Calculated properties

We ran DFT (r2SCAN) on orthorhombic silver selenide and found that its incompressibility is 65 GPa.
We ran DFT (r2SCAN) on GaLa2Si in Amm2, #38 and found that its incompressibility is 60 GPa.
When CoY2GeO6 in P21/c, #14 is calculated with r2SCAN+U, the incompressibility is 190 GPa.
We ran DFT (r2SCAN) on AlPdY2 in P4/mmm, #123 and found that its incompressibility is 77 GPa.
We ran DFT (r2SCAN) on ZnSc3O in Cmcm, #63 and found that its incompressibility is 102 GPa.
When Al3Ga2NiY3 in P-62m, #189 is calculated with DFT (r2SCAN), the incompressibility is 92 GPa.
When Sn2Zr in P6222, #180 is calculated with DFT (r2SCAN), the incompressibility is 97 GPa.
When La3Ni2RhPt6 in R-3m is calculated with DFT (r2SCAN), the incompressibility is 163 GPa.
When Ga2Au2Mg2Ca in R-3m, #166 is calculated with DFT (r2SCAN), the incompressibility is 65 GPa.
When B2 AgSc is calculated with DFT (r2SCAN), the incompressibility is 89 GPa.
We ran DFT (r2SCAN) on AlKAs2O7 in P-1, #2 and found that its incompressibility is 58 GPa.
When alpha-manganese arsenide is calculated with DFT (r2SCAN), the incompressibility is 70 GPa. Measurements on MnAs (P63/mmc) find a bulk modulus of 28.8 GPa (single crystal, Reuss value from compliances measured by Dörfler and Bärner).
When Zn3Rh3Sb in R-3m, #166 is calculated with DFT (r2SCAN), the incompressibility is 159 GPa.
When ordered AgI0.75Br0.25 in I-42m, #121 is calculated with r2SCAN+rVV10, the incompressibility is 33 GPa.
We ran DFT (r2SCAN) on Ni4VP16 in C2/c, #15 and found that its incompressibility is 130 GPa.
We ran DFT (r2SCAN) on Sn2FeLa6 in Fm-3m, #225 and found that its incompressibility is 40 GPa.
We ran DFT (r2SCAN) on Al12GaZn6 in R-3, #148 and found that its incompressibility is 88 GPa.
We ran r2SCAN+rVV10 on Ag2Br2Cl in C2/m and found that its incompressibility is 30 GPa.
We ran DFT (r2SCAN) on Sn6Fe6Sc in P6/mmm, #191 and found that its incompressibility is 107 GPa.
When In2(C2O4)(SeO3)2·4H2O in P-1, #2 is calculated with r2SCAN+rVV10, the incompressibility is 28 GPa.
We ran DFT (r2SCAN) on CrKP2S7 in C2, #5 and found that its incompressibility is 21 GPa.
When Ni9MnVNb in R3m, #160 is calculated with DFT (r2SCAN), the incompressibility is 218 GPa.
We ran DFT (r2SCAN) on CuRhHfSc in F-43m, #216 and found that its incompressibility is 143 GPa.
When RhRu2 in Cmcm, #63 is calculated with DFT (r2SCAN), the incompressibility is 319 GPa.
We ran DFT (r2SCAN) on CuMgSi in P4/nmm, #129 and found that its incompressibility is 91 GPa.
When BiAgTeO6 in P-31c, #163 is calculated with DFT (r2SCAN), the incompressibility is 79 GPa.
We ran r2SCAN+rVV10 on C24H30Cd2N2O10 in P-1, #2 and found that its incompressibility is 20 GPa.
When La2CuAl7 in P4mm is calculated with DFT (r2SCAN), the incompressibility is 79 GPa.
We ran DFT (r2SCAN) on AlZnLa in Imm2, #44 and found that its incompressibility is 57 GPa.
When Cr2TiO8 in C2/c is calculated with r2SCAN+rVV10, the incompressibility is 17 GPa.
When ZnMn3CN in P-3m1, #164 is calculated with DFT (r2SCAN), the incompressibility is 141 GPa.
When ordered Ta0.5Nb1.5Se in C2/m, #12 is calculated with DFT (r2SCAN), the incompressibility is 132 GPa.